Computed values

Crystal, Space group, Case, Theory, Remark, Result, measured
RbZn₂BO₃Cl₂, R32, -, PBEsol, -, lowest optical phonon at the zone centre (negative if imaginary) 39.05 cm⁻¹; mean electronic relative permittivity 2.539; long-wavelength refractive index (mean over directions) 1.593; birefringence (extraordinary less ordinary index) -0.008, -
TaHf₃C₄, Pm-3m, -, PBEsol, -, Poisson's ratio (Hill average) 0.193; longitudinal speed of sound in a polycrystal 6.446 km/s; transverse speed of sound in a polycrystal 3.978 km/s; elastic Debye temperature 573.2 K, -
CsRbO₂, Imm2, -, PBEsol, without LO-TO splitting, highest zone-center phonon frequency 836 cm⁻¹, -
RuPSe, P2₁/c, under 6 GPa pressure, PET-MAD-S 1.6 (machine-learned potential), -, lowest optical phonon at the zone centre (negative if imaginary) 132.3 cm⁻¹, -
YHfIr₂Al, I-4m2, in the YTiIr₂Al lattice, PBEsol, -, density of states within about 0.2 eV of the Fermi level 0.657 states/eV per atom, -
Ba2N, P4/nmm, -, LDA, -, volume 40.5 Å³ per atom, "Ba2N (R-3m): volume = 35.03 Å³/atom (293 K, diffraction)"
Pb₃Si₄, R-3m, -, r2SCAN, -, formation energy 0.37 eV per atom, -
CsLi2AsBr6, R-3, -, optB88-vdW, -, shear modulus (Hill average) 8.23 GPa; Young's modulus (Hill average) 21.40 GPa; elastic constant C11 35.25 GPa; elastic constant C12 12.19 GPa; elastic constant C13 9.86 GPa, -
Sr2MgZn, R3m, -, PBEsol, -, theoretical band gap 0.00 eV, -
RbAu₃Si, R3m, -, HSE06, -, lattice constant a 6.854 Å; lattice constant c 8.742 Å; density 9.867 g/cm³; mean distance to the nearest neighbour 2.647 Å; mean distance from Si to its 6 nearest neighbours 2.532 Å, -
Hf₂Zr₄B₃C, C2, -, r2SCAN, -, lattice constant a 5.890 Å; lattice constant b 10.15 Å; lattice constant c 5.883 Å; density 7.683 g/cm³; mean distance to the nearest neighbour 2.348 Å; β of the conventional cell 109.6 °, -
B2PAs, I-42d, -3% uniaxial strain along [110], r2SCAN, -, volume 12.3 Å³ per atom, -
Pd₂PtSn, P4/mmm, "ε_biax = -4.5% in the (001) plane, all other strains zero", MS-B86bl, -, "mean Fermi velocity 2.941 10⁵ m/s; energy relative to the unstrained cell 105.2 meV/atom; mean in-plane stress, positive in tension -25.96 GPa", -
CuGaI4, I-4, at 2 GPa, HSE06, -, change in volume -16.53 %, -
HfTaAsP, P-6m2, -, MACE-MPA-0 (machine-learned potential), -, formation energy -0.86 eV per atom, -
CsRbBr₂F₂, I4mm, -, B3LYP+SOC, without LO-TO splitting, highest zone-center phonon frequency 271 cm⁻¹, -